Calculations on Ti7TaC8 (Fm-3m) with DFT-r2SCAN yield a formation energy of -1.0 eV per atom.

Experimentally, Ag3AsS3 (R3c) has a formation enthalpy of -111.3 kJ/mol (powder, 298 K, high-temperature reaction calorimetry). With DFT-HSE06, we obtain for proustite silver orthothioarsenite a formation energy of -0.2 eV per atom.

Calculations on Cu₂CdSiSe₄ (#121) with r2SCAN+rVV10 yield a formation energy of -0.5 eV per atom.

With DFT-r2SCAN, we obtain for TaNb₃V₄O₂₀ (#6) a formation energy of -2.7 eV per atom.

With revTPSS, we obtain for Cu3Au-type Zr₃In a formation energy of -0.3 eV per atom.

With DFT-r2SCAN, we obtain for Zr₄AlN₂ (#194) a formation energy of -1.2 eV per atom.

With r2SCAN+rVV10, we obtain for Hf₃GeO₈ (#121) a formation energy of -3.4 eV per atom.

Calculations on Ho₃N₂Se (#194) with DFT-r2SCAN yield a formation energy of -2.0 eV per atom.

Calculations on ordered Mg₀.₅Zn₀.₅O (#166) with DFT-HSE06 yield a formation energy of -2.1 eV per atom.

Calculations on Mo2Si (I4/mcm) with DFT-r2SCAN yield a formation energy of -0.3 eV per atom.

With DFT-r2SCAN, we obtain for Sr₂FeO₃ (#71) a formation energy of -2.5 eV per atom.

Calculations on Gd₃YO₆ (#206) with DFT-r2SCAN yield a formation energy of -3.8 eV per atom.

Calculations on RbCrSnS4 (Pm) with r2SCAN+rVV10 yield a formation energy of -1.0 eV per atom.

With DFT-r2SCAN, we obtain for zinc gallium oxide spinel a formation energy of -2.0 eV per atom.

With DFT-r2SCAN, we obtain for Mg₃In₂S₆ (#12) a formation energy of -1.2 eV per atom.

Calculations on Ti8C3N4 (R-3m) with DFT-r2SCAN yield a formation energy of -1.5 eV per atom.

Calculations on NaSc₂AsTe₂ (#166) (spin polarization neglected) with DFT-r2SCAN yield a formation energy of -1.4 eV per atom.

With rev-vdW-DF2, we obtain for Ba₅YO₆ (#12) a formation energy of -2.8 eV per atom.

Calculations on SbTeS (C2/m) with r2SCAN+rVV10 yield a formation energy of -0.2 eV per atom.

With DFT-r2SCAN, we obtain for ZnPtO3 (R3c) a formation energy of -1.0 eV per atom.

With r2SCAN+rVV10, we obtain for TiTc₂Sb (#225) a formation energy of -0.4 eV per atom.

With r2SCAN+U, we obtain for Cu₂Al₆O₅(BO₃)₄ (#8) a formation energy of -2.8 eV per atom.

Calculations on cadmium metaarsenate (CdAs₂O₆) (#162) with DFT-r2SCAN yield a formation energy of -1.4 eV per atom.

With DFT-r2SCAN, we obtain for Ti₂AlC MAX phase (#194) a formation energy of -0.8 eV per atom.

Calculations on Na₂Al₂Te₃S (#5) with r2SCAN+rVV10 yield a formation energy of -0.9 eV per atom.

Measurements on TiSi2 (Fddd) find a formation enthalpy of -0.554 eV/atom (mass spectrometry). With DFT-PBEsol, we obtain for C49 TiSi2 (Cmcm) a formation energy of -0.7 eV per atom.

With r2SCANh, we obtain for SmSbO4 (P-1) a formation energy of -2.6 eV per atom.

Calculations on KYSiS₄ (#4) with DFT-r2SCAN yield a formation energy of -1.7 eV per atom.

Calculations on PbTe₂ (#140) with DFT-r2SCAN yield a formation energy of -0.3 eV per atom.

With DFT-r2SCAN, we obtain for Mg₃Pd (#194) a formation energy of -0.4 eV per atom.

Calculations on CeOs₂Si₂ (#139) with DFT-PBEsol yield a formation energy of -0.7 eV per atom.

Calculations on BaAu₃Zn₂ (#191) with DFT-r2SCAN yield a formation energy of -0.5 eV per atom.